First-principles data

Within HSE06, MgRh2Si (Fm-3m) (remark: doubtful) is found to have a N(E) within ~0.4 eV of E_F of 0.219 states/eV per atom.
Within PBEsol, TiTaNbRh(110) (F-43m) (thickness t = 6.7 Å) is found to have a γ_surf of 2.5 J m-2.
Mn6Fe6CoNi2 (Cm) was studied in HISS, where its theoretical energy gap equals 0.0 eV.
YS2 (C2/m) was studied in PET-OMat-S (machine-learned potential) (remark: without LO-TO splitting), where its highest phonon wavenumber at q = 0 (without LO–TO splitting) equals 487 cm-1.
Within HSE06, substitutional iron on the nickel site in Ni3Sn-type Ni3In (1/18 substitution) (remark: doubtful: it includes the strain energy of another functional's geometry) is found to have a substitutional energy of 0.0 eV.
ScNbO4(100) (C2/m) (thickness t = 12.3 Å) was studied in HSE06, where its average distance from each atom to its closest neighbor equals 1.922 Å, its separation of the film's two opposite outermost atomic planes equals 10.82 Å and its minimum nearest-neighbour distance equals 1.785 Å.
HfAg (P4/nmm) was studied in PET-OMat-S (machine-learned potential), where its V/N equals 20 Å³ per atom.
layered perovskite Sr2MoO4 (I4/mmm) was studied in r2SCAN, where its V/N equals 14 Å³ per atom.
Cd2SnO4(100) (C2/m) (thickness t = 10.0 Å) was studied in HISS+SOC, where its theoretical direct band gap equals 3.072 eV.
Within vdW-DF-cx, ordered Mg0.2Zn0.8Sc(101) (P4/mmm) (thickness t = 9.7 Å) (remark: doubtful: it includes the strain energy of another functional's geometry) is found to have a γ_surf of 1.6 J m-2.
Within PET-OMat-S (machine-learned potential), Co substituting for Pt (site 2 of 4) in Ca2HfPt7P3 (F222) (1 in 14) is found to have a substitutional energy of 0.9 eV.
The (001) surface of NiFe2Se4 (C2/m) (10.4 Å film) was studied in PBEsol, where its N(E) within ~0.2 eV of E_F equals 0.918 states/eV per atom, its spin polarisation of the electronic states near the Fermi level equals -19.79 % and its largest local spin magnetic moment μ_spin equals 2.099 Bohr magnetons.
CrRh (P4/mmm) was studied in r2SCAN (remark: doubtful: a missing or small moment may come from starting with too little spin, or none), where its formation enthalpy equals 0.1 eV per atom.
Within HSE06, Mg4RhPd2Au(11-20) (R-3m) (thickness t = 4.5 Å) is found to have a work function φ of 3.8 eV.
Substitutional phosphorus on the germanium site (site 1 of 2) in ordered Sn0.0625Ge0.125Si0.8125 (P-42m) (1/4 substitution) was studied in r2SCAN, where its theoretical largest eigenvalue gap in the neighborhood of the Fermi level equals 0.507 eV and its theoretical energy gap between occupied and unoccupied states equals 0.000 eV.
Within r²SCAN+D3(BJ)-ATM, the (110) surface of Sc4ZrAg5 (P4/mmm) (9.5 Å film) is found to have a work function φ of 3.7 eV.
Tl4CdHgSe4 (P2/m) was studied in r2SCAN, where its average distance from Hg to its 2 nearest neighbors equals 2.470 Å and its average distance from Cd to its 2 nearest neighbors equals 2.474 Å.
W2BC2 (Imm2) was studied in PBEsol, where its V/N equals 9 Å³ per atom.
Pd2ZnIn2 (P4/mbm) was studied in r2SCAN, where its N(E) within ~0.2 eV of E_F equals 0.236 states/eV per atom.
Within DD-PBE0, K2PdF4 (P4/mmm) is found to have a theoretical energy gap between occupied and unoccupied states of 6.893 eV.
Substitutional indium on the aluminum site (next to 6 Al, 4 Co and 4 Cu) in CoNi2Cu2Al5 (P4mm) (1/20 substitution) was studied in r2SCAN, where its unit cell dimension a equals 2.904 Å, its c-axis length equals 14.63 Å, its average distance from the dopant site to its 14 nearest neighbors equals 2.755 Å and its relative change in mean atomic volume equals 1.576 %.
Within PBEsol, Ge substituting for In in a sheet of InSbO3 (1 in 6) is found to have an EA of 3.0 eV.
Within r²SCAN+D3(BJ)-ATM, the (100) surface of ZrPd7As2 (I4/mmm) (8.1 Å film) is found to have a N(E) within ~0.2 eV of E_F of 0.455 states/eV per atom.
Within PET-OMat-S (machine-learned potential), substitutional tin on the silicon site in CrMnIrSi (F-43m) (1/8 substitution) is found to have a substitutional energy of 1.8 eV.
Within PBEsol, YNiCuSi2(100) (I-4m2) (thickness t = 11.8 Å) is found to have a work function φ of 4.3 eV.
Within r2SCAN, substitutional gold on the beryllium site in zinc-blende BeSe (1/27 substitution) is found to have a unit cell dimension a of 5.192 Å, an average distance from the dopant site to its 4 nearest neighbors of 2.500 Å and a relative change in mean atomic volume of 1.711 %.
Within MS1, the neutral titanium self-interstitial in Ti4Zr2C5 (R-3m) (pure-element reservoirs, 33-atom supercell) (remark: doubtful: it includes the strain energy of another functional's geometry) is found to have an E_f of 1.9 eV.
Within PBEsol, a neutral Mo-on-V antisite (next to 4 Mo, 4 Pd and 6 V) in V3Mo2Pd (P4/mmm) (24-atom cell, from the pure elements) is found to have an E_f of 0.5 eV.
CsPbI3 (Cmcm) was studied in BEEF-vdW, where its formation enthalpy equals -1.3 eV per atom. Measurements on CsPbI3 (Pnma) find a formation enthalpy of -538.9 kJ/mol (solution calorimetry in DMSO).
CoNi4(10-11) (R-3m) (thickness t = 6.3 Å) was studied in r2SCAN, where its net magnetic moment μ equals 1.0 μB/atom.
Neutral antisite niobium on the tantalum sublattice in Ta2Nb4CN5 (P-6m2) (48-atom host supercell) was studied in r²SCAN+rVV10+SOC, where its N(E) within ~0.4 eV of E_F equals 0.280 states/eV per atom.
B4PAs2Sb(010) (Cm) (thickness t = 8.5 Å) was studied in HSE06, where its theoretical direct band gap equals 1.429 eV.